DFT results

Within vdW-DF, a lanthanum dopant on a strontium site in trigonal AlGa3SrBa (P3m1) (1 in 4) (remark: doubtful: it includes the strain energy of another functional's geometry) is found to have a substitutional energy of -0.03 eV.
A (111) surface slab of indium (In) (about 9 Å thick) was studied in PBEsol (remark: doubtful), where its D(E) averaged from about 0.2 eV below to about 0.2 eV above E_F equals 0.383 states/eV per atom.
The (110) facet of cubic AgYCs2F6 (Fm-3m) (6.6 Å film) was studied in r²SCAN+D3(BJ), where its calculated band-gap energy equals 3.64 eV.
The (100) facet of tetragonal Zn5S2Se2Te (I-4m2) (4.0 Å film) was studied in PBE, where its EA equals 3.41 eV.
A neutral molybdenum vacancy in hexagonal MoNbS4 (P-6m2) (24-atom cell, from the pure elements) was studied in LDA (remark: doubtful: it includes the strain energy of another functional's geometry), where its defect formation energy equals 6.94 eV.
Within r²SCAN, trigonal TiHfC2 (P3m1) is found to have a D(E) averaged from about 0.4 eV below to about 0.4 eV above E_F of 0.096 states/eV per atom.
Pt3Au2Cu (C2/m) was studied in EAM (force field), where its lowest optical phonon frequency at Γ (imaginary shown as negative) equals 64.16 cm^-1.
Measurements on PdMnGe (P-62m) find a volume of 15.17 Å³/atom (diffraction). Within r²SCAN, hexagonal PdMnGe (P-62m) is found to have a mean atomic volume of 15.0 Å^3/atom.
Within PBEsol, the (110) facet of tetragonal In2PAs (I-42d) (6.3 Å film) is found to have a calculated minimum direct band gap of 0.801 eV.
Within PBEsol, a nanosheet of hafnium disulfide (HfS2) is found to have a cell parameter a of 3.491 Å and an out-of-plane distance between the outermost atoms of 3.130 Å.
Within PBE, a (110) surface slab of ruthenium aluminide (RuAl) (about 8 Å thick) is found to have a workfunction of 4.68 eV.
Within LAK, monoclinic Ta2ZrHfTe8 (P2/m) is found to have a D(E) averaged from about 0.4 eV below to about 0.4 eV above E_F of 0.422 states/eV per atom.
Within PBE, a neutral zinc antisite on the sulfur site (site 5 of 6) in monoclinic Zn7HgS6Se2 (Cm) (32-atom cell, from the pure elements) is found to have a defect formation energy of 4.16 eV.
Within r²SCAN, a nanosheet of rhombohedral GeSb2Se4 (R3m) (2 layers) (remark: doubtful) is found to have a workfunction of 4.48 eV.
The (001) facet of monoclinic MoW2Si6 (C2/m) (17.9 Å film) was studied in WC (remark: doubtful: it includes the strain energy of another functional's geometry), where its surface formation energy equals 3.07 J m-2.
orthorhombic Ni5CoPt2 (Immm) was studied in MACE-MPA-0 (machine-learned potential), where its polycrystalline shear wave velocity equals 2.780 km s⁻¹ and its Debye temperature derived from elastic moduli equals 400.3 K.
Within WC, rhombohedral Fe3Co3LiGe4 (R3m) (remark: doubtful: it includes the strain energy of another functional's geometry) is found to have a heat of formation of -0.19 eV per atom.
Within PET-OMAD-S (machine-learned potential), rhombohedral Si5CGe4 (R3m) is found to have a Hill shear modulus of 48.66 GPa, an aggregate Young's modulus Y (VRH) of 123.2 GPa, a C11 of 148.6 GPa, a C12 of 54.45 GPa, a C13 of 47.78 GPa and a C33 of 195.8 GPa.
Within r²SCAN, a neutral boron vacancy in cubic Ni20B6Sn3 (Fm-3m) (29-atom cell, from the pure elements) is found to have a defect formation energy of 1.91 eV.
orthorhombic TaAgCs2S4 (Fddd) was studied in MACE-MPA-0 (machine-learned potential), where its heat of formation equals -1.10 eV per atom.
Within MACE-MPA-0 (machine-learned potential), the (100) facet of orthorhombic zirconium cobalt hydride (ZrCoH3) (Cmcm) (5.3 Å film) is found to have a surface formation energy of 1.71 J m-2.
Within PET-OMAD-S (machine-learned potential), cubic Al2Pd (Fm-3m) is found to have a mean atomic volume of 17.0 Å^3/atom.
Within PBEsol, monoclinic HZO (HfZrO4) (Pc) is found to have a calculated band-gap energy of 3.84 eV.
Within LDA, a selenium dopant on a fluorine site in fluorite calcium fluoride (1 in 16) is found to have a total magnetic moment per cell of 1 μ_B and a maximum spin magnetic moment on a single atom of 0.460 μ_B.
Within r²SCAN, a neutral iridium vacancy in orthorhombic IrTiO4 (Cmmm) (24-atom cell, from the pure elements) (remark: doubtful: it includes the strain energy of another functional's geometry) is found to have a defect formation energy of 4.07 eV.
A sulfur dopant on an arsenic site in monoclinic GaAlIn4P4As2 (P2) (1 in 4) was studied in MACE-MPA-0 (machine-learned potential), where its substitutional energy equals -0.48 eV.
trigonal Al3Ga5N3As5 (P3m1) was studied in LDA, where its calculated band-gap energy equals 0.00 eV.
Within PBEsol, monoclinic CdZnSe2O6 (P21/c) is found to have an electron effective mass m* of 0.65 m_e.
Within HSE06@PBE, a nanosheet of monoclinic SnPb2O3 (P21/m) (1 layer) is found to have a valence band maximum below the vacuum level of 5.15 eV.
Within PBEsol, the (110) surface of RuRhGa2 (Fm-3m) (8.5 Å film) is found to have a workfunction of 4.84 eV.
Within r²SCAN, a neutral Si vacancy (site 4 of 7) in Sn2GeSi7 (Imm2) (30-atom cell, from the pure elements) is found to have a defect formation energy of 2.08 eV.
Measurements on undoped MoWS4 (alloy, P63/mmc) find a band gap of 1.4 eV (photoluminescence at ambient conditions). A chlorine dopant on a sulfur site (next to 3 W) in hexagonal MoWS4 (P-6m2) (1 in 16) was studied in HSEsol, where its calculated width of the largest electronic gap close to E_F equals 0.778 eV, its calculated electronic gap between occupied and empty levels equals 0.000 eV, its total magnetic moment per cell equals 1 μ_B and its maximum spin magnetic moment on a single atom equals 0.215 μ_B.